Simulation summary

We ran DFT (r2SCAN) on CsNi2P2 (space group C2/m, No. 12) and found that its computed band gap is 0.0 eV.

Experimentally, AgGaS2 (I-42d) has a band gap of 2.7 eV (77 K, photoluminescence excitation). We ran r2SCANh on chalcopyrite AgGaS2 (space group I-42d) and found that its computed band gap is 2.3 eV.

We ran r2SCAN+rVV10 on As7LiNa6S14Sc14 (space group P-3, No. 147) and found that its computed band gap is 0.4 eV.

When Sc4Ga4Ti7GeNb4Sb4O48 (space group Cm) is calculated with hybrid DFT (HSE06), the computed band gap is 3.5 eV.

When Cu6P12SSi6Sn4 (space group I-43m, No. 217) is calculated with hybrid DFT (HSE06), the computed band gap is 1.2 eV.

When AlNaTe2 (space group Ibam, No. 72) is calculated with r2SCAN+rVV10, the computed band gap is 1.7 eV.

Experimentally, AlF3 (R-3c) has a band gap of 11.0 eV (approximate value). We ran DD-RSH-CAM on aluminum fluoride (AlF3) (space group Im-3, No. 204) and found that its computed band gap is 15.5 eV.

We ran hybrid DFT (HSE06) on F7PSi (space group R3m, No. 160) and found that its computed band gap is 7.6 eV.